DFT results

Mg3Cu5O8 (Pm) by DFT (PBEsol) => volume per atom 12 Å³/atom
Y2O3 (R-3c), -2.4% biaxial strain in the (11-20) plane, other dimensions held by PBE0@PBE => calculated VBM–CBM gap 6.9 eV; vs lab value: unstrained Y2O3 (cubic bixbyite, Ia-3): optical gap = 5.71 eV (powder, diffuse reflectance)
BaSrTi$_{2}$O$_{6}$ (I4mm) by DFT (PBEsol) => ΔE$_{f}$ -3.2 eV atom⁻¹
ordered Ga$_{0.75}$Al$_{0.25}$N (P3m1), +1% (0001) biaxial strain, out-of-plane dimension fixed by HSE06@PBE => calculated lowest direct bandgap 3.710 eV; vs lab value: Ga0.75Al0.25N (alloy, P63mc): band gap = 3.95 eV (film, 106 nm, 300 K, spectroscopic ellipsometry)
GaAl$_{6}$N$_{7}$ (R3m), pressure: 10 GPa by DFT (PBEsol) => effective mass of electrons 0.38 m_e
Mo$_{2}$TaNbO$_{8}$ (Cmm2), -4.5% (001) biaxial strain, out-of-plane dimension fixed by DFT-LDA => D(E) averaged from about 0.4 eV below to about 0.4 eV above E$_{F}$ 0.306 states/eV per atom, average in-plane stress (σ$_{xx}$ + σ$_{yy}$)/2 (tensile > 0) -31.04 GPa
4H-SiC, (10$\bar{1}$0) plane strained biaxially by +1% by Tersoff (force field) => volume per atom 10 Å³/atom; vs lab value: unstrained SiC (27-layer polytype, R3m): volume = 10.34 Å³/atom (diffraction)
Sr$_{2}$ZrTiO$_{6}$ (P4/mmm) by r2SCAN meta-GGA => volume per atom 13 Å³/atom
VFeNi$_{6}$ (Fm$\bar{3}$m) by DFT (PBEsol) (remark: doubtful) => D(E) averaged from about 0.2 eV below to about 0.2 eV above E$_{F}$ 0.743 states/eV per atom, spin polarization near the Fermi level -0.18 %
WS$_{2}$, two-dimensional structure by HSE06@PBE => calculated lowest direct bandgap 2.337 eV
FeNiB$_{2}$ (Amm2), +1.5% strain along the [100] axis, no transverse cell relaxation by DFT (PBE) => average nearest-neighbor distance 1.973 Å, d$_{min}$(Fe–first shell) 2.121 Å, maximum first-shell bond length around iron 2.170 Å
Al (I4/mmm) by PW91 => D(E$_{F}$) 0.459 states/eV per atom, average Fermi velocity 14.97 10⁵ m/s
Pd$_{3}$Ni$_{4}$ (R3m), ferromagnetic (11$\bar{2}$0) planes stacked antiferromagnetically by DFT-LDA => net magnetic moment μ 0.0 Bohr magnetons per atom
CuO (P6$_{3}$/mmc) by r2SCAN meta-GGA => volume per atom 13 Å³/atom; vs lab value: CuO (C2/c): volume = 10.13 Å³/atom (diffraction)
Bi$_{2}$Te$_{3}$ (R$\bar{3}$m), pressure: 4.5 GPa by SevenNet-0+D3(BJ) (machine-learned potential) => volume per atom 31 Å³/atom; vs lab value: Bi2Te3 (R-3m) at ambient pressure: volume = 33.95 Å³/atom (diffraction)
Ti2CrN3 (Immm) by DFT-LDA => D(E) averaged from about 0.2 eV below to about 0.2 eV above E$_{F}$ 0.378 states/eV per atom, spin polarization near the Fermi level -17.04 %, maximum site-projected spin moment 1.975 Bohr magnetons